Calculated properties

Within LDA, ordered Li3As0.5Sb0.5 [P-6m2, No. 187] is found to have a formation enthalpy of -0.7 eV per atom.
Within HSE, stannite Cu2ZnGeS4 (+3% strain applied along the [001] axis) is found to have a mean ε_trans of -1.206 %.
Within HSE, Ni7Pd2 [P-62m] (remark: doubtful: the cell isn't fully relaxed) is found to have a cell volume per atom of 13 Å3/atom.
Pd4NiAgSn2 [P4/nmm, No. 129] was studied in GGA-PBEsol, where its formation enthalpy equals -0.4 eV per atom.
MoSi [P2_13, No. 198] was studied in TM, where its cell volume per atom equals 14 Å3/atom.
Within LDA, double perovskite Sr2CaIrO6 (remark: not the ground state) is found to have a density of electronic states g(E) within roughly 0.4 eV on either side of the Fermi level of 0.470 states/eV per atom and a spin polarization P close to the Fermi level of 10.85 %.
InAl2As3 [Cc, No. 9] was studied in SCAN0, where its median optical excitation energy equals 5.772 eV.
Within SevenNet-l3i5 (machine-learned potential), UH2O4 [Cmce, No. 64] ((100)-plane biaxial strain: +2%) is found to have an E_strain of 2.138 meV atom⁻¹ and an avg. in-plane stress (+ = tension) of 1.418 GPa.
AgH2OCl [Pmma] was studied in MGGAC, where its median optical excitation energy equals 9.841 eV.
SnSe2 [R-3m, No. 166] was studied in r2SCAN+D3(BJ), where its cell volume per atom equals 27 Å3/atom. Experiment gives SnSe2 (P-3m1) a volume of 25.74 Å³/atom (diffraction).
NbMoIr2Co4 [Amm2, No. 38] was studied in HSE (remark: doubtful), where its cell volume per atom equals 14 Å3/atom.
TiNi7 [P-6m2, No. 187] was studied in SevenNet-l3i5 (machine-learned potential), where its formation enthalpy equals -0.3 eV per atom.
Within sX-LDA, Ba2HgMoO6 [Fm-3m, No. 225] is found to have a calculated minimum direct energy gap of 3.626 eV and a median optical excitation energy of 7.702 eV.
CdMoN2 [P63mc] (on the lattice of ZnMoN2) was studied in r²SCAN, where its density of electronic states g(E) within roughly 0.2 eV on either side of the Fermi level equals 0.059 states/eV per atom.
NdRh6Ge4 [P-6m2, No. 187] (at p = 8 GPa) was studied in GGA-PBEsol, where its cell volume per atom equals 15 Å3/atom.
Within vdW-DF2, ScNi3B2 [P6/mmm, No. 191] is found to have a lowest optical phonon frequency at Γ (imaginary shown as negative) of 116.3 cm-1.
Within GGA-PBEsol, TaTi3Co12 [Immm, No. 71] is found to have a cell volume per atom of 11 Å3/atom.
Within r²SCAN, Zr2IrNiGe4 [Pm, No. 6] (+3% axial strain along [001] at fixed cross-section) is found to have a calculated band-gap energy of 0.0 eV.
NpAlGa [P6/mmm, No. 191] ((0001) in-plane biaxial strain of +3.6%, no out-of-plane cell relaxation) was studied in PET-OMat-S (machine-learned potential), where its E_strain equals 25.94 meV atom⁻¹ and its avg. in-plane stress (+ = tension) equals 5.502 GPa.
MgAg2MoSe4 [I-4, No. 82] was studied in HSE12s (remark: not the ground state), where its C33 equals 57.81 GPa, its C44 equals 17.05 GPa, its maximum spin magnetic moment on a single atom equals 1.545 μB, its polycrystalline Poisson's ratio ν (Hill average) equals 0.376, its isotropic aggregate V_P equals 3.599 km/s and its v_t (polycrystal) equals 1.607 km/s.
HfFe2Al [P4/mmm] (P4/mmm order with 67% unlike pairs) was studied in GGA-PBEsol, where its density ρ equals 9.998 g/cm^3 and its average nearest-neighbor distance equals 2.577 angstrom.
Within GGA-PBEsol, Hf2InC MAX phase (-3% strain applied along the [1-100] axis) is found to have a density of electronic states g(E) within roughly 0.2 eV on either side of the Fermi level of 0.251 states/eV per atom, an E_strain of 13.74 meV atom⁻¹ and a uniaxial stress (+ tensile, − compressive) of -8.559 GPa.
Within HISS+SOC, SrTl2Se2O8 [R-3m, No. 166] is found to have a lowest optical phonon frequency at Γ (imaginary shown as negative) of -51.67 cm-1.
NbRuIrCu [Pmmm, No. 47] was studied in vdW-DF, where its lowest optical phonon frequency at Γ (imaginary shown as negative) equals 106.7 cm-1.
Within HSE, chalcopyrite CuAlSe2 [I-42d] is found to have a unit-cell parameter a of 5.630 angstrom, a length of lattice vector c of 11.03 angstrom, a density ρ of 4.718 g/cm^3, an average nearest-neighbor distance of 2.410 angstrom, a shortest Al–neighbor distance in the first coordination shell of 2.399 angstrom and a maximum first-shell bond length around aluminum of 2.399 angstrom. Experiment gives it a = 5.617, c = 10.92 Å (chalcopyrite, 298 K) and a density of 4.7 g/cm³ (chalcopyrite).
C16H8Br2N2O2 [P2_1/c, No. 14] was studied in HSE06+D3, where its lowest optical phonon frequency at Γ (imaginary shown as negative) equals 38.62 cm-1.
Bi2S3 [Pccn, No. 56] was studied in SevenNet-0 (machine-learned potential), where its cell volume per atom equals 28 Å3/atom. Measurements on Bi2S3 (Pnma) find a volume of 24.91 Å³/atom (diffraction).
Within PET-MAD-S 1.6 (machine-learned potential), V2SiN2S2 [P-6m2, No. 187] (remark: without LO-TO splitting) is found to have a maximum zone-center phonon frequency (no LO-TO splitting) of 974 cm-1.
Ga3Al2N4Sb [Cm, No. 8] was studied in r²SCAN, where its density of electronic states g(E) within roughly 0.2 eV on either side of the Fermi level equals 0.129 states/eV per atom.
WRu2Zn [P4/mmm, No. 123] (keeping the WCo2Zn lattice) was studied in WC, where its density of electronic states g(E) within roughly 0.2 eV on either side of the Fermi level equals 0.882 states/eV per atom and its average Fermi velocity equals 5.221 10⁵ m/s.
Within HSE12s, Ir3Co [I4/mmm] is found to have a calculated band-gap energy of 0.0 eV.
Cd3HgSe4 [Pmm2] was studied in GGA-PBEsol (remark: doubtful: the gap is so narrow that the bands may be crossed or inverted), where its calculated minimum direct energy gap equals 0.060 eV.